Formula  Space group  Case  measured  Method  Remark  Result
TaZr2HfN4  P-6m2  -  -  r²SCAN  -  density of states within about 0.4 eV of the Fermi energy 0.310 states/eV per atom
Cd5ZnNiMn  Amm2  -  -  PBEsol+DMFT  -  largest paramagnetic-state d-shell local moment at long times 3.179 Bohr magnetons; maximum short-time (τ = 0) d-shell moment 3.346 Bohr magnetons
Sr4LiHgPd8Sb6  I-42m  -  -  GGA-PBEsol  -  average volume per atom 22.2 Å3/atom
KNbO3  P4mm  Sb substituting for Nb, 25% Sb  -  AM05  -  calculated largest eigenvalue gap in the neighborhood of the Fermi level 2.315 eV; calculated highest occupied to lowest unoccupied eigenvalue gap 2.315 eV
Co4Fe  P-3m1  -  -  HSE  -  density of states within about 0.2 eV of the Fermi energy 0.363 states/eV per atom; spin polarization around the Fermi energy -46.83 %; maximum local spin moment 3.015 Bohr magnetons
Pb6Se5Te  C2/m  neutral lead-site vacancy (site 1 of 2), relative to the pure elements, supercell of 36 atoms  -  rVV10  doubtful: it includes the strain energy of another functional's geometry  formation energy E_f 2.01 eV
TiRuRhZn  F-43m  (110) surface, 6.4 Å film  -  r2SCAN+SOC  -  surface energy γ 2.19 J m⁻²
In3Ni2(11-20) surface  P-3m1  t_film = 4.4 Å  -  r²SCAN  -  surface energy γ 1.05 J m⁻²
MoV2Ti3  Cmmm  -  -  SCAN+rVV10  not the ground state; doubtful  density of states within about 0.4 eV of the Fermi energy 1.473 states/eV per atom
Cu13Ni2(001) surface  P-1  t_film = 13.9 Å  -  vdW-DF2  doubtful: it includes the strain energy of another functional's geometry  surface energy γ 1.59 J m⁻²
BiRuSb(010) surface  P21/c  t_film = 10.2 Å  -  r2SCAN+rVV10  -  work function φ 4.61 eV
CsScCdCl6  P312  (11-20) surface, 6.7 Å film  -  GGA-PBEsol  -  surface energy γ 0.15 J m⁻²
Sc5CO5(100) surface  C2/m  t_film = 4.7 Å  -  GGA-PBEsol  -  surface energy γ 2.64 J m⁻²
TbPo  Fm-3m  -  volume = 30.58 Å³/atom (diffraction)  r²SCAN  -  average volume per atom 32.9 Å3/atom
CrV2Ti  P4/mmm  neutral hydrogen in an interstitial position, relative to the pure elements, supercell of 32 atoms  -  GGA-PBEsol  -  formation energy E_f -0.71 eV
PtCd3Ag  Cm  -  -  HSE  -  calculated energy gap 0.00 eV
ordered In0.4Ga0.6Sb(100) surface  I-4m2  t_film = 6.7 Å  -  r2SCAN+rVV10  doubtful: it includes the strain energy of another functional's geometry  surface energy γ 0.64 J m⁻²
PdK5O2Br  P4/mmm  neutral palladium on the bromine site, relative to the pure elements, supercell of 36 atoms  -  r²SCAN  -  formation energy E_f 4.74 eV
VTa2HfC3  R3m  -  -  MS1  -  density of states within about 0.4 eV of the Fermi energy 0.545 states/eV per atom
CuMoTi6  I4/mmm  -  -  SOGGA  -  density of states within about 0.2 eV of the Fermi energy 1.248 states/eV per atom
AuCaAs(11-20) surface  P63mc  t_film = 11.0 Å  -  GGA-PBEsol  -  electron affinity (EA) 3.52 eV
IrRaNaH6  F-43m  neutral radium-site vacancy, 36 atoms per supercell  -  GGA-PBEsol  -  net spin magnetisation per cell 2 Bohr magnetons; maximum local spin moment 0.357 Bohr magnetons
IrNbBa2O6  Fm-3m  -  -  GGA-PBEsol  -  calculated largest eigenvalue gap in the neighborhood of the Fermi level 1.280 eV; calculated highest occupied to lowest unoccupied eigenvalue gap 1.280 eV
BiZr  P213  neutral zirconium-site vacancy, 32-atom cell, Zr-rich growth conditions  -  GGA-PBEsol  -  formation energy E_f 2.09 eV
BaO6Br2  C2/c  neutral Br vacancy, 36-atom cell  -  HSE  -  calculated largest eigenvalue gap in the neighborhood of the Fermi level 3.406 eV; calculated highest occupied to lowest unoccupied eigenvalue gap 3.406 eV; net spin magnetisation per cell 1 Bohr magnetons; maximum local spin moment 0.341 Bohr magnetons
Mg3CdTa4Cu16  P-43m  -  -  r²SCAN  -  calculated energy gap 0.00 eV
TiHf2N2O3  Amm2  neutral hafnium-site vacancy (site 2 of 3), 48 atoms per supercell  -  GGA-PBEsol  doubtful: the moment doesn't fit the electron count, so bands are partly filled on this k-mesh  net spin magnetisation per cell 1.888 Bohr magnetons; maximum local spin moment 0.314 Bohr magnetons
CoTeBr  Pmmn  -  -  vdW-DF  doubtful: it includes the strain energy of another functional's geometry  E_f -0.19 eV per atom
Pb2GeBr6  P-31m  Sb substituting for Pb, 1 in 6  -  r2SCAN+rVV10  doubtful: the cell's symmetry or starting geometry may have kept it from a lower structure  energy of substitution 2.71 eV
Y4CNSe2  P2/m  neutral Se vacancy (site 2 of 2), 32-atom cell  -  r2SCAN+D3(BJ)  -  density of states within about 0.4 eV of the Fermi energy 0.292 states/eV per atom
Rb2P3  Fmmm  neutral P vacancy (site 2 of 2), 30-atom cell  -  r²SCAN  -  net spin magnetisation per cell 1 Bohr magnetons; maximum local spin moment 0.199 Bohr magnetons
ZrTiSe4  P2/m  W substituting for Ti, 1 in 4  -  vdW-DF-cx  -  density of states within about 0.4 eV of the Fermi energy 0.415 states/eV per atom